DFT results

When Br3CsCu2 [Cmcm] (at 3 GPa) is calculated with PBEsol, the maximum distance from Cu to its first-shell neighbors is 2.735 Å and the volume strain ε_V is -14.47 %.
When C5GeSn6 [P3m1] is calculated with r2SCAN+rVV10 (remark: doubtful: it includes the strain energy of another functional's geometry), the formation energy from the elements is 0.71 eV/atom.
When NbSSe3W [P3m1] (+3% biaxial strain in the (0001) plane, other dimensions held) is calculated with r²SCAN, the DOS near E_F (about ±0.2 eV) is 0.500 states/eV per atom.
We ran PBEsol on Ru3Si2Y [P6/mmm] (+3% biaxial strain in the (10-10) plane) (remark: doubtful) and found that its DOS near E_F (about ±0.2 eV) is 0.892 states/eV per atom.
We ran LDA on ilmenite NaBiO3 [R-3] and found that its calculated bandgap energy is 1.22 eV. When it is measured, the band gap is 2.53 eV.
When rocksalt scandium mononitride is calculated with PET-OMat-S+D3(BJ) (machine-learned potential), the θ_D from the mean sound velocity is 892.9 K. Measurements on it find a Debye temperature of 721 K.
We ran r²SCAN on Pb2SSe [R-3m] (+0.5% biaxial strain in the (0001) plane) and found that its lowest q = 0 optical phonon frequency ν_opt (minus sign if imaginary) is 27.05 cm-1.
We ran RPBE on MgCu2-type BaPd2 (remark: doubtful) and found that its DOS near E_F (about ±0.2 eV) is 0.256 states/eV per atom.
When AlGaN2 [P3m1] is calculated with PBE, the formation energy from the elements is -0.86 eV/atom.
When AlN2Nb [P3m1] is calculated with WC, the DOS near E_F (about ±0.2 eV) is 0.440 states/eV per atom and the mean Fermi speed is 3.080 10⁵ m/s.
When FeSi-type ruthenium monosilicide [P213] is calculated with PBE, the calculated bandgap energy is 0.24 eV. Experiment gives RuSi (P213) a band gap of 0.31 eV (activated resistivity).
We ran PBEsol on O8Si3W [C2] (remark: doubtful: a missing or small moment may come from starting with too little spin, or none) and found that its formation energy from the elements is -2.47 eV/atom.